Simulation summary

formula, symmetry, case, lab value, theory, remark, mean atomic volume [A^3/atom]
monoclinic GaB4P5, "Cm, no. 8", -, -, GGA-PBEsol, -, 13.0
orthorhombic TiTa, "Cmmm, no. 65", under uniaxial strain of +1.2% in the [100] direction, -, GGA-PBE, -, 17.7
NiAs-type MnSe, "P63/mmc, no. 194", -, MnSe (P63mc): volume 24.70 Å³/atom (diffraction), GGA-PBE, -, 19.1
tetragonal Rh3Ag3Sb2, "P4mm, no. 99", -, -, MACE-MPA-0 (machine-learned potential), -, 17.5
monoclinic Zn2GeSiN4, "Pc, no. 7", biaxially strained by +3% in the (010) plane, -, GGA-PBEsol, -, 11.2
trigonal Nb5Mn5Si6, "P31m, no. 157", pressure: 6 GPa, -, GGA-PBE, -, 13.8
WMo3SeTe7, Pm, +0.8% biaxial strain in the (001) plane, -, rev-vdW-DF2, -, 25.2
rhombohedral LiAuCl2, "R-3m, no. 166", pressure: 9 GPa, -, GGA-PBE, -, 16.6
orthorhombic Li2V3O7, "Fmmm, no. 69", -, -, PBE+U, -, 11.0
2H-WSe2, -, -, volume 20.26 Å³/atom (diffraction), GFN1-xTB (tight binding), -, 18.9
tetragonal VO2, "P42nm, no. 102", -, VO2 (P21/c): volume 9.84 Å³/atom (diffraction), PBEsol+U, not the ground state; doubtful: the cell isn't fully relaxed, 10.0
rhombohedral HfZr4CN4, "R-3m, no. 166", under uniaxial strain of +3% in the [0001] direction, -, PET-OMAD-S (machine-learned potential), -, 12.0
cubic NbO, "Pm-3m, no. 221", -, volume 12.44 Å³/atom (diffraction), PET-OMat-S (machine-learned potential), -, 12.9
hexagonal PrMn3NiC, "P6/mmm, no. 191", -, -, GGA-PBE, -, 13.6
trigonal IrCo2, "P3m1, no. 156", under uniaxial strain of -1% in the [1-100] direction, -, MACE-MPA-0 (machine-learned potential), -, 12.3
rhombohedral Ba3Au2, "R-3, no. 148", -, -, CHGNet 0.3.0 (machine-learned potential), -, 39.4
orthorhombic PbTiO3, "Amm2, no. 38", -, "PbTiO3 (P4mm): volume 12.68 Å³/atom (298 K, diffraction)", MACE-MPA-0 (machine-learned potential), -, 13.1
tetragonal Pb2SnSe2Te, "I4mm, no. 107", under uniaxial strain of -2.25% in the [100] direction, -, GGA-PBEsol, -, 29.3
rhombohedral Al2PAs, "R3m, no. 160", biaxially strained by +3.6% in the (0001) plane, -, GFN1-xTB (tight binding), -, 22.6
orthorhombic CSi2O6, "C222, no. 21", pressure: 2 GPa, -, CHGNet 0.3.0 (machine-learned potential), -, 11.8
monoclinic Pb3Si5C4Ge4, "Pm, no. 6", -, -, PET-OMAD-S (machine-learned potential), -, 17.5
HfAgTeSe, R3m, at 8 GPa, -, PET-OMat-S (machine-learned potential), -, 21.5
B2 TiPt, Pm-3m, -, volume 16.26 Å³/atom (diffraction), MACE-MPA-0 (machine-learned potential), -, 16.1
4H-ZnS, P63mc, started as P63mc (form 2), "volume 19.81 Å³/atom (4-layer polytype, diffraction)", WC, -, 19.2
tetragonal Ru5Cu2Al7, "P4/mmm, no. 123", biaxially strained by +1.6% in the (001) plane, -, GGA-PBEsol, -, 13.4
tetragonal KLiHfN2, "P-4m2, no. 115", -, -, PET-OMat-S (machine-learned potential), -, 17.5
orthorhombic Mg2CdZn2Te5, "Imm2, no. 44", -, -, PET-MAD-S 1.6+D3(BJ) (machine-learned potential), -, 31.2
Na2FeCdAs2, P-4m2, spins ferromagnetic, -, GGA-PBEsol, -, 20.7
W2SSe3, P3m1, -0.75% uniaxial strain along [1-100], -, rVV10, -, 20.4
defect chalcopyrite CdGa2Se4, I-4, +1.5% biaxial strain in the (001) plane, unstrained CdGa2Se4 (I-4): volume 25.28 Å³/atom (diffraction), GGA-PBEsol, -, 25.6
scheelite-type AgTcO4, "I41/a, no. 88", under uniaxial strain of +3% in the [001] direction, "unstrained AgTcO4 (I41/a): volume 13.84 Å³/atom (100 K, diffraction)", r²SCAN, -, 13.6
trigonal Cu4S3Se, "P3m1, no. 156", -, -, PET-OMAD-S (machine-learned potential), -, 17.5